Simulation summary

Fr2SnCl4 [I4/mmm] / r²SCAN / energy of formation -1.78 eV per atom
TiTaWMo [Pm] / EAM (force field) (remark: without LO-TO splitting) / top optical phonon 274 cm⁻¹
PtRuO4 [Cmmm], 4 GPa / SevenNet-0 (machine-learned potential) / lowest optical phonon at the zone centre (negative if imaginary) 92.68 cm⁻¹
IrB2 [Pmmn] / TM / density of states within about 0.2 eV of the Fermi level 0.281 states/eV per atom
Ca2AsH [P-3m1] / LAK / volume 26.2 Å³ per atom
AgYNa2Br6 [R3] / r²SCAN / energy of formation -1.78 eV per atom
YCoAl5 [P4/mmm], on the lattice of ScCoAl5 / GGA-PBEsol / resistivity at 300 K 8.4 μΩ cm
Ni3SrSi2 [P6/mmm] / SevenNet-0 (machine-learned potential) / energy of formation -0.55 eV per atom
rhombohedral Al4C3 [R-3m], +2.25% shear strain between [1-100] and [0001] / HSE / computed band gap 2.14 eV [experimental value: unstrained Al4C3 (R-3m): band gap = 2.3 eV (single crystal, optical absorption)]
Al5P4As [I-4] / GFN1-xTB (tight binding) / elastic constant C44 48.72 GPa / Poisson's ratio (Hill average) 0.276 / Vickers hardness (empirical estimate) 5.525 GPa / longitudinal speed of sound in a polycrystal 6.767 km/s / transverse speed of sound in a polycrystal 3.762 km/s / elastic Debye temperature 449.0 K
Zn2Ba3P4 [C2/m] / PET-MAD-S 1.6 (machine-learned potential) / lowest optical phonon at the zone centre (negative if imaginary) 67.34 cm⁻¹
C4O6 [P21/c], at 4 GPa / r2SCAN+D3(BJ) (remark: without LO-TO splitting) / top optical phonon 1922 cm⁻¹